Within DFT (PBEsol), Li2CsN (space group #1) (remark: without LO-TO splitting) is found to have an ω_max(Γ) of 698 1/cm.

Within PET-OMat-S (machine-learned potential), NbZr4Zn3 (space group P4/mmm) (remark: without LO-TO splitting) is found to have an ω_max(Γ) of 208 1/cm.

Within DFT (PBEsol), La4N3 (space group #139) (remark: without LO-TO splitting) is found to have an ω_max(Γ) of 339 1/cm.

Ni2PtGe4 (space group #166) was studied in MACE-MPA-0 (machine-learned potential) (remark: without LO-TO splitting), where its ω_max(Γ) equals 228 1/cm.

Within DFT (PBEsol), Ga2PdCaGe (space group #107) (remark: without LO-TO splitting) is found to have an ω_max(Γ) of 232 1/cm.

Within r2SCAN meta-GGA, Zn2Cd3Se2Te3 (space group #160) ((0001) biaxial strain, ε_∥ = +1.5%, ε_⊥ = 0) (remark: without LO-TO splitting) is found to have an ω_max(Γ) of 211 1/cm.

Within DFT (PBEsol), delafossite AgAlO2 (space group R-3m) (+3% shear strain between [0001] and [11-20]) (remark: without LO-TO splitting) is found to have an ω_max(Γ) of 693 1/cm. Measurements on unstrained AgAlO2 (3-layer polytype, R-3m) find a highest zone-centre phonon of 711 cm⁻¹ (powder, Raman).

Within PET-MAD-S 1.6+D3(BJ) (machine-learned potential), HgCdMgS3 (space group #8) (remark: without LO-TO splitting) is found to have an ω_max(Γ) of 355 1/cm.

Within DFT (PBEsol), NaCl-type GaAs (remark: without LO-TO splitting) is found to have an ω_max(Γ) of 127 1/cm. Measurements on GaAs (F-43m) find a highest zone-centre phonon of 267.5 cm⁻¹ (zone-centre TO phonon).

HfRb2Cl6 (space group #164) (using the Rb2TiCl6 cell parameters) was studied in DFT (PBEsol) (remark: without LO-TO splitting), where its ω_max(Γ) equals 337 1/cm.

Within DFT (PBEsol), Ga4BAs5 (space group R3m) (remark: without LO-TO splitting) is found to have an ω_max(Γ) of 616 1/cm.

Within PET-OMat-S (machine-learned potential), VP4 (space group #15) ((100) in-plane biaxial strain of -0.8%) (remark: without LO-TO splitting) is found to have an ω_max(Γ) of 470 1/cm.